Within r²SCAN, K2Au4AsP [I-4, #82] (superlattice period 1 + 1) is found to have a calculated density of 6.446 g cm⁻³, a mean nearest-neighbour distance of 2.652 Å, an a-axis length of 5.752 Å, a unit-cell parameter c of 15.14 Å, an average distance between P and its 4 nearest neighbours of 2.322 Å and an average distance between As and its 4 nearest neighbours of 2.449 Å.

Within GGA-PBEsol, HfFeZn2Ag2 [Imm2, #44] (superlattice period 1 + 1) is found to have a calculated density of 10.29 g cm⁻³, a mean nearest-neighbour distance of 2.645 Å, an a-axis length of 5.004 Å, a unit-cell parameter b of 5.265 Å, a unit-cell parameter c of 7.114 Å and an average distance between Zn and its 6 nearest neighbours of 2.529 Å.

Cu3Ag3In2 [R-3m, #166] (superlattice period 2 + 2) was studied in r²SCAN, where its calculated density equals 9.494 g cm⁻³, its mean nearest-neighbour distance equals 2.714 Å, its a-axis length equals 5.740 Å, its unit-cell parameter c equals 27.36 Å, its average distance between Ag and its 12 nearest neighbours equals 2.900 Å and its average distance between Cu and its 12 nearest neighbours equals 2.793 Å.

MgSiN2 [Cm, #8] was studied in HSE06, where its calculated density equals 3.157 g cm⁻³, its mean nearest-neighbour distance equals 1.793 Å, its a-axis length equals 10.11 Å, its unit-cell parameter b equals 3.010 Å, its unit-cell parameter c equals 5.619 Å and its β (conventional cell) equals 98.31 °. Experimentally, MgSiN2 (Pna21) has a density of 3.12 g/cm³ (X-ray density, X-ray powder diffraction).

Within r²SCAN, ZrTiGe4 [P2/c] (2 + 2 superlattice) is found to have a calculated density of 7.005 g cm⁻³, a mean nearest-neighbour distance of 2.649 Å, an a-axis length of 6.286 Å, a unit-cell parameter b of 5.153 Å, a unit-cell parameter c of 6.289 Å and a β (conventional cell) of 91.01 °.

TiCoNiAl2 [Pm] (1 + 1 superlattice) was studied in GGA-PBEsol, where its calculated density equals 5.564 g cm⁻³, its mean nearest-neighbour distance equals 2.466 Å, its a-axis length equals 4.740 Å, its unit-cell parameter b equals 2.755 Å, its unit-cell parameter c equals 10.14 Å and its β (conventional cell) equals 98.69 °.

Mg2TiGeO6 [Amm2, #38] (superlattice period 2 + 2) was studied in HSE06, where its calculated density equals 4.713 g cm⁻³, its mean nearest-neighbour distance equals 1.939 Å, its a-axis length equals 14.11 Å, its unit-cell parameter b equals 2.834 Å, its unit-cell parameter c equals 9.346 Å and its average distance between Ge and its 6 nearest neighbours equals 1.905 Å.

Within r²SCAN, Ta6AgAu [P4/mmm, #123] (superlattice period 2 + 2) is found to have a calculated density of 16.19 g cm⁻³, a mean nearest-neighbour distance of 2.837 Å, an a-axis length of 3.366 Å, a unit-cell parameter c of 25.18 Å, an average distance between Au and its 14 nearest neighbours of 3.053 Å and an average distance between Ag and its 14 nearest neighbours of 3.067 Å.

Rh3Ir [I4/mmm] was studied in r²SCAN, where its calculated density equals 14.98 g cm⁻³, its mean nearest-neighbour distance equals 2.697 Å, its a-axis length equals 3.814 Å, its unit-cell parameter c equals 7.634 Å and its average distance between Ir and its 12 nearest neighbours equals 2.698 Å.

LuScSe4 [P4mm] (1 + 1 superlattice) was studied in r²SCAN, where its calculated density equals 6.994 g cm⁻³, its mean nearest-neighbour distance equals 2.840 Å, its a-axis length equals 3.978 Å, its unit-cell parameter c equals 8.038 Å, its average distance between Lu and its 9 nearest neighbours equals 2.954 Å and its average distance between Sc and its 9 nearest neighbours equals 2.912 Å.

Within HSE06, BaSrMg2P2H2 [P3m1, #156] (superlattice period 2 + 2) is found to have a calculated density of 3.502 g cm⁻³, a mean nearest-neighbour distance of 2.245 Å, an a-axis length of 4.353 Å, a unit-cell parameter c of 19.51 Å, an average distance between Ba and its 3 nearest neighbours of 2.551 Å and an average distance between Sr and its 3 nearest neighbours of 2.529 Å.

Within r²SCAN, Ag2SnAsSe2S2 [P1, #1] (superlattice period 1 + 1) is found to have a calculated density of 5.898 g cm⁻³, a mean nearest-neighbour distance of 2.505 Å, an a-axis length of 4.090 Å, a unit-cell parameter b of 6.699 Å, a unit-cell parameter c of 6.833 Å and an average distance between Se and its 6 nearest neighbours of 2.898 Å.

Within r²SCAN, TaMoVCrC2 [Pm, #6] (superlattice period 2 + 2) is found to have a calculated density of 9.552 g cm⁻³, a mean nearest-neighbour distance of 2.041 Å, an a-axis length of 5.136 Å, a unit-cell parameter b of 2.954 Å, a unit-cell parameter c of 9.273 Å and a β (conventional cell) of 93.80 °.

RuCoCuGa [P4mm] was studied in GGA-PBEsol, where its calculated density equals 10.04 g cm⁻³, its mean nearest-neighbour distance equals 2.482 Å, its a-axis length equals 2.926 Å, its unit-cell parameter c equals 5.663 Å and its average distance between Ga and its 14 nearest neighbours equals 2.677 Å.

Within HSE06, BaSrFeRuO6 [R-3m] (2 + 2 superlattice) is found to have a calculated density of 6.388 g cm⁻³, a mean nearest-neighbour distance of 2.117 Å, an a-axis length of 5.604 Å, a unit-cell parameter c of 27.40 Å, an average distance between Sr and its 12 nearest neighbours of 2.781 Å and an average distance between Ba and its 12 nearest neighbours of 2.820 Å.

Within r²SCAN+D3(BJ), In2AlGaSe6 [R3m, #160] (superlattice period 2 + 2) is found to have a calculated density of 5.232 g cm⁻³, a mean nearest-neighbour distance of 2.488 Å, an a-axis length of 3.919 Å, a unit-cell parameter c of 114.6 Å, an average distance between Ga and its 4 nearest neighbours of 2.452 Å and an average distance between Al and its 4 nearest neighbours of 2.432 Å.

BeHgGe2As4 [I-4] was studied in HSE06, where its calculated density equals 6.075 g cm⁻³, its mean nearest-neighbour distance equals 2.369 Å, its a-axis length equals 5.652 Å, its unit-cell parameter c equals 11.20 Å and its average distance between Ge and its 4 nearest neighbours equals 2.448 Å.

Within r²SCAN, V2Cu2AlIn [P4/nmm, #129] (superlattice period 2 + 2) is found to have a calculated density of 7.176 g cm⁻³, a mean nearest-neighbour distance of 2.558 Å, an a-axis length of 3.123 Å, a unit-cell parameter c of 17.59 Å, an average distance between Al and its 14 nearest neighbours of 2.786 Å and an average distance between In and its 14 nearest neighbours of 2.920 Å.

Within r²SCAN+D3(BJ), TaNbTe4 [P3m1, #156] (superlattice period 2 + 2) is found to have a calculated density of 8.100 g cm⁻³, a mean nearest-neighbour distance of 2.792 Å, an a-axis length of 3.687 Å, a unit-cell parameter c of 27.31 Å, an average distance between Nb and its 6 nearest neighbours of 2.796 Å and an average distance between Ta and its 6 nearest neighbours of 2.790 Å.

Within r²SCAN, IrGe [Pnma] is found to have a calculated density of 14.03 g cm⁻³, a mean nearest-neighbour distance of 2.483 Å, an a-axis length of 5.575 Å, a unit-cell parameter b of 3.573 Å, a unit-cell parameter c of 6.293 Å and an average distance between Ge and its 10 nearest neighbours of 2.822 Å. As measured, it has a = 5.611, b = 3.49, c = 6.281 Å (diffraction, on the paper's own axes).

CaIrPtSiGe [P21/m] (2 + 2 superlattice) was studied in r²SCAN, where its calculated density equals 9.952 g cm⁻³, its mean nearest-neighbour distance equals 2.566 Å, its a-axis length equals 8.302 Å, its unit-cell parameter b equals 4.156 Å, its unit-cell parameter c equals 10.21 Å and its β (conventional cell) equals 90.09 °.

InGa3N2As2 [P-4m2] was studied in r²SCAN, where its calculated density equals 5.979 g cm⁻³, its mean nearest-neighbour distance equals 2.202 Å, its a-axis length equals 3.696 Å, its unit-cell parameter c equals 10.20 Å and its average distance between N and its 4 nearest neighbours equals 2.068 Å.

Within r²SCAN, K2Ga2O2TeS [Pmm2] (1 + 1 superlattice) is found to have a calculated density of 3.682 g cm⁻³, a mean nearest-neighbour distance of 2.236 Å, an a-axis length of 3.332 Å, a unit-cell parameter b of 4.016 Å, a unit-cell parameter c of 13.80 Å and an average distance between Te and its 2 nearest neighbours of 2.669 Å.

CoNiSi2 [P2_1/m, #11] (superlattice period 1 + 1) was studied in r²SCAN, where its calculated density equals 6.173 g cm⁻³, its mean nearest-neighbour distance equals 2.256 Å, its a-axis length equals 5.154 Å, its unit-cell parameter b equals 3.141 Å, its unit-cell parameter c equals 5.776 Å and its β (conventional cell) equals 90.32 °.